Simulation summary

* ordered NaTa0.5Nb0.5O3 (space group #148): MACE-MPA-0 (machine-learned potential) volume per atom 12 Å^3/atom
* BiLa2 (space group #139): PET-OMAD-S (machine-learned potential) volume per atom 33 Å^3/atom
* VTaSe4 (space group Cmmm): PET-OMat-S (machine-learned potential) volume per atom 23 Å^3/atom
* monoclinic hafnium dioxide: CHGNet 0.3.0 (machine-learned potential) volume per atom 12 Å^3/atom; vs experimental value: volume = 11.53 Å³/atom (diffraction)
* ZnPO3 (space group #146): PBE+D3 volume per atom 14 Å^3/atom
* W2MoGe6 (space group C222): DFT (LDA) volume per atom 15 Å^3/atom
* Hf3S4Se2 (space group #8): PET-OMAD-S+D3(BJ) (machine-learned potential) volume per atom 21 Å^3/atom
* MnP-type nickel monogermanide: DFT-PBEsol volume per atom 13 Å^3/atom; vs experimental value: volume = 13.40 Å³/atom (diffraction)